Simulation summary

compound; space group; case; method; remark; result; experimental value
orthorhombic tridymite (silicon dioxide); C222_1; +4.5% uniaxial strain along [010], other dimensions held; DFT-PBEsol; -; "ΔE vs. the undeformed cell 7.026 meV per atom; uniaxial stress (tension positive) 3.347 GPa; hole conductivity effective mass (directional harmonic mean) 2.157 m0"; -
ScZrTaV; Pmm2; -; DFT-PBEsol; -; V/N 18 Å³ per atom; -
Co4CaO8; R-3m; -; revPBE; doubtful; "mean density of states in a window of roughly ±0.4 eV centred on EF 0.565 states/eV per atom; spin polarization near EF -64.96 %"; -
trigonal selenium; -; -; DFT-HSE06; -; theoretical band gap 1.7 eV; band gap 1.8 eV (grey (trigonal))
CaFCl; P6_3/mmc; +2% biaxial strain in the (11-20) plane; PET-OMAD-S (machine-learned potential); -; V/N 18 Å³ per atom; unstrained CaFCl (P4/nmm): volume 17.23 Å³/atom (diffraction)
monoclinic cobalt diantimonide; -; -2.4% uniaxial strain along [100]; DFT-PBEsol; -; "longest Co bond length in the first coordination shell 2.575 angstrom; average Poisson strain 0.727 %"; -
manganese phosphorus trisulfide; C2/m; +0.8% biaxial strain in the (001) plane; rev-vdW-DF2; -; "longest P bond length in the first coordination shell 2.207 angstrom; lattice strain Δd/d0 of the (001) planes -0.327 %"; -
SnSiO4; Ima2; -; DFT-PBE; -; E_form -2.0 eV/atom; -